## orthorhombic ordered In0.25Ga0.75Se (space group Pmm2, #25), Sb on the Se site (site 2 of 4), 1 in 16
r²SCAN+rVV10 results
remark: doubtful: it includes the strain energy of another functional's geometry
substitution energy: 2.25 eV

## trigonal Ba3CaFe2O9 (space group P-3m1, #164), neutral Fe vacancy defect, 30-atom cell
PBEsol+DMFT results
largest lasting moment of a d shell in the paramagnet: 2.909 μB
largest instantaneous moment of a d shell: 3.170 μB

## hexagonal Y2MnGa3 (space group P6_3/mmc, #194), (10-10) slab, 9.5 Å film
GGA-PBEsol results
work function: 3.08 eV

## orthorhombic ordered AlP0.6Sb0.4 (space group Imm2, #44), (100) slab, 6.1 Å film
HSE results
surface energy: 0.81 J/m2

## tetragonal ordered Zr0.5Ti0.5Pd (space group P4/mmm, #123), (110) slab, 13.0 Å film
r²SCAN results
surface energy: 1.62 J/m2

## CaMnCl4, Al substituting for Mn in a sheet, 1 in 6
GGA-PBEsol results
net spin moment of the cell: 24 μB
largest spin moment on one atom: 4.356 μB

## LaPd7As2 (space group I4/mmm), (100) surface, 6.2 Å film
r²SCAN results
calculated band gap: 0.00 eV

## orthorhombic tricobalt boride (Co3B) (space group Pnma, #62)
r²SCAN results
volume: 9.2 Å³/atom
measured: volume 9.54 Å³/atom (diffraction)

## monoclinic Ga2SeTe2 (space group Cc, #9), P on the Se site, 1 in 6
r²SCAN+D3(BJ)-ATM results
net spin moment of the cell: 1 μB
largest spin moment on one atom: 0.446 μB

## rhombohedral ScNi8Au3 (space group R3m, #160), neutral antisite Sc on the Au sublattice (next to 3 Au, 12 Ni and 1 Sc), 36-atom cell, from the pure elements
GGA-PBEsol results
defect formation energy: -2.43 eV

## beta-trigermanium tetranitride (space group P6_3/m, #176), Pt on the Ge site, 1 in 12
r²SCAN results
substitution energy: 5.22 eV

## trigonal AgCuAl4 (space group P3m1, #156)
HSE results
remark: doubtful
density of states within about 0.2 eV of the Fermi level: 0.276 states/eV per atom

## hexagonal Mg3Pt2PdGa3 (space group P-62m, #189), (10-10) slab, 6.0 Å film
r²SCAN results
remark: doubtful
work function: 3.88 eV

## cubic La3GaO (space group Pm-3m, #221), Cl on the O site, 1 in 8
HSE results
density of states within about 0.4 eV of the Fermi level: 0.530 states/eV per atom

## monoclinic ordered CdS0.4Se0.4Te0.2 (space group Cm, #8), (010) slab, 4.3 Å film
PET-OMAD-S (machine-learned potential) results
surface energy: 0.28 J/m2

## trigonal Sc3Zr3MnAs2 (space group P31m, #157), Na on the Zr site, 1 in 9
HSE results
density of states within about 0.4 eV of the Fermi level: 0.577 states/eV per atom

## tetragonal Ta2WAl (space group P4/mmm, #123), Ge on the Al site, 1 in 8
HSE results
density of states within about 0.4 eV of the Fermi level: 0.400 states/eV per atom

## rhombohedral Ti3Nb2Al2 (space group R-3m, #166), (0001) slab, 13.3 Å film
HSE results
calculated band gap: 0.00 eV

## tetragonal ZrAuGe2 (space group P4/nmm, #129)
HSE12s results
density of states within about 0.4 eV of the Fermi level: 0.363 states/eV per atom

## trigonal RhCo2Ag (space group P3m1, #156)
GGA-PBEsol results
density of states within about 0.4 eV of the Fermi level: 0.955 states/eV per atom
spin polarisation near the Fermi level: -25.92 %
largest spin moment on one atom: 1.817 μB

## orthorhombic ordered Ba0.5Sr0.25Ca0.25S (space group Cmmm, #65)
WC results
remark: doubtful
mean electron mass: 0.43 m_e

## monoclinic Ba2CoB2O6 (space group C2/m, #12), (010) slab, 7.9 Å film
HISS results
remark: not the ground state
ionization energy: 6.45 eV

## monoclinic InGa4P3NSb (space group Cm, #8)
GGA-PBEsol results
volume: 20.3 Å³/atom

## tetragonal HfPd2In (space group P4/mmm, #123), neutral antisite Hf on the In sublattice, 32-atom cell, from the pure elements
optB88-vdW results
remark: doubtful: it includes the strain energy of another functional's geometry
defect formation energy: -0.28 eV

## cubic WRu2Al (space group Fm-3m, #225), (110) slab, 8.6 Å film
vdW-DF-cx results
calculated band gap: 0.00 eV

## tetragonal HfVGe (space group P4/nmm, #129), (100) slab, 14.6 Å film
vdW-DF3-opt1 results
calculated band gap: 0.00 eV

## tetragonal TaRh4Al5 (space group P4/mmm, #123), Ge on the Al site (site 1 of 3), 1 in 20
HSE results
substitution energy: 1.93 eV

## Ta4AlC3 MAX phase
HISS+SOC results
density of states within about 0.4 eV of the Fermi level: 0.262 states/eV per atom

## Ca3In3Sn2 (space group Cmcm), (110) surface, 8.7 Å film
r²SCAN+D3(BJ) results
remark: doubtful: it includes the strain energy of another functional's geometry
surface energy: 0.90 J/m2

## KGeF2Cl (space group P21/m), neutral K interstitial, 40-atom cell, from the pure elements
GGA-PBEsol results
defect formation energy: 0.00 eV

## Zr3NbN3 (space group Cmcm)
PET-OMat-S (machine-learned potential) results
bulk modulus: 210 GPa

## trigonal Mg3Y3IrPt2 (space group P31m, #157), neutral Mg vacancy defect, 27-atom cell
HSE results
density of states within about 0.4 eV of the Fermi level: 0.526 states/eV per atom